ordered Cr$_{3}$Ga$_{0.5}$Al$_{0.5}$ (space group Pm$\bar{3}$), keeping the Mo$_{6}$GaAl lattice by LDA (remark: doubtful) → DOS within ~0.2 eV of E$_{F}$ 0.895 states/eV per atom
Pr2Fe6Sn3 (space group Amm2) by PBE → a 4.261 Å, b-axis lattice constant 11.66 Å, lattice constant c 8.679 Å
w-BN (space group P6$_{3}$mc), +1.5% (0001) biaxial strain by non-SCC DFTB (tight binding) → average volume per atom 6.6 A^3/atom; vs observed: unstrained BN (F-43m): volume 5.91 Å³/atom (diffraction)
MnKCO$_{3}$F (space group P$\bar{6}$m2) by r2SCAN (remark: not the ground state) → density 3.153 g/cc, mean NN distance 1.714 Å, a 4.999 Å, lattice constant c 4.211 Å, avg. NN distance at the Mn site (2 neighbors) 2.106 Å
Cd$_{2}$ZnF$_{2}$Br$_{4}$ (space group Immm) by PBEsol → average volume per atom 27.0 A^3/atom
ZrCl$_{4}$ (space group P2/c), -3% strain along the [100] axis, no transverse cell relaxation by optB88-vdW → energy relative to the unstrained structure 2.839 meV atom⁻¹, uniaxial stress (tension positive) -1.236 GPa
SnHgCo$_{6}$ (space group R$\bar{3}$m) by PBEsol → DOS within ~0.2 eV of E$_{F}$ 1.436 states/eV per atom, spin polarisation of the electronic states near the Fermi level -70.63 %, largest on-site spin moment 1.716 μ_B
inverse spinel SnMg$_{2}$O$_{4}$ (space group Imma) by PBE → density 4.598 g/cc, mean NN distance 2.039 Å, a 6.115 Å, b-axis lattice constant 6.290 Å, lattice constant c 8.689 Å, avg. NN distance at the Sn site (6 neighbors) 2.105 Å; vs observed: SnMg2O4 (spinel, Fd-3m): density 4.864 g/cm³ (X-ray density)
H2CoSeO5 (space group C2/c), -1% biaxial strain in the (001) plane by PBE → average volume per atom 11.0 A^3/atom
PtMnHf (space group P$\bar{6}$2c) by PBE → average volume per atom 17.4 A^3/atom
InLa$_{3}$C (space group Pm$\bar{3}$m) by PBE → average volume per atom 28.8 A^3/atom
TiCl$_{2}$ (space group Fm$\bar{3}$m) by PBEsol → Hill-averaged shear modulus G$_{H}$ 33.64 GPa, VRH Young's modulus 86.33 GPa, largest on-site spin moment 1.606 μ_B, ν$_{H}$ 0.283, aggregate compressional wave velocity V$_{P}$ 5.686 km/s, speed of sound (shear waves, polycrystal) 3.127 km/s
IrH$_{3}$ (space group R$\bar{3}$c) by PBE → average volume per atom 7.0 A^3/atom
Ti$_{3}$NbC$_{4}$ (space group R$\bar{3}$m), +2% (0001) biaxial strain by r2SCAN → DOS within ~0.2 eV of E$_{F}$ 0.226 states/eV per atom
WNb (space group Pm$\bar{3}$m) by PBEsol → density 13.94 g/cc, mean NN distance 2.777 Å, a 3.207 Å, min. NN distance for W 2.777 Å
WSnNa$_{2}$O$_{6}$ (space group R$\bar{3}$), -0.75% (0001) biaxial strain by PBEsol → lattice strain Δd/d$_{0}$ of the (0001) planes 0.598 %
MoZr$_{2}$N$_{3}$ (space group P$\bar{3}$m1) by PBEsol → DOS within ~0.2 eV of E$_{F}$ 0.491 states/eV per atom
PbMgLi$_{2}$ (space group Fm$\bar{3}$m) by LDA → calculated band-gap energy 0.00 eV
Pt$_{3}$SnSSe$_{7}$ (space group Pm) by r2SCAN+D3(BJ)-ATM (remark: doubtful: it relaxed to a cell whose proportions differ from the given one's by over 8%) → average volume per atom 22.7 A^3/atom
ε-TiH$_{2}$ (space group I4/mmm) by r2SCAN → formation energy from the elements -0.55 eV/atom; vs observed: formation enthalpy -144.3 kJ/mol (298.15 K)
Al$_{2}$GaIn$_{3}$N$_{6}$ (space group P3m1), (10$\bar{1}$0)-plane biaxial strain: +1.5%, cell clamped out of plane by optB88-vdW → calculated minimum vertical band gap 0.211 eV
KCdBi (space group P4/nmm), on the lattice of KMgBi by PBEsol → mean NN distance 3.212 Å, avg. NN distance at the Cd site (4 neighbors) 3.026 Å
ordered Cd$_{0.5}$Mg$_{0.5}$S$_{0.5}$Se$_{0.5}$ (space group P3m1), +0.5% (11$\bar{2}$0) biaxial strain by PBE → calculated minimum vertical band gap 1.263 eV
cubic spinel In$_{2}$ZnO$_{4}$ by WC → calculated minimum vertical band gap 1.276 eV
WTeMo$_{2}$O$_{12}$ (space group I4mm), (001)-plane biaxial strain: +3%, cell clamped out of plane by PBE → electron effective mass m* 0.36 m0
Zn$_{2}$NCl (space group R3m), +1% (0001) biaxial strain by PBE+D3 → average volume per atom 17.1 A^3/atom
GaHfTaO6 (space group P42nm), at 7.5 GPa by PBE → electron effective mass m* 0.80 m0
TlGaS2 (space group P3m1) by r2SCAN+D3(BJ) → direction-averaged hole mass m$_{h}$ (harmonic mean) 0.266 m0
WHfSi2 (space group P-6m2) by PBE → formation energy from the elements -0.22 eV/atom
ZrSrO$_{2}$ (space group R3m) by HSE06@PBE → calculated band-gap energy 0.90 eV
Zn$_{5}$HgS$_{4}$Se$_{2}$ (space group Cm), +1.5% (001) biaxial strain by r2SCAN → a 20.82 Å, b-axis lattice constant 3.963 Å, lattice constant c 6.395 Å, density 5.121 g/cc, mean NN distance 2.387 Å, shortest Hg nearest-neighbour distance 2.533 Å
AlScCu$_{2}$O$_{4}$ (space group C2/m), -1% strain applied along the [010] axis by r2SCAN → a 11.48 Å, b-axis lattice constant 2.999 Å, lattice constant c 5.313 Å, density 4.830 g/cc, mean NN distance 1.882 Å, shortest Cu nearest-neighbour distance 1.846 Å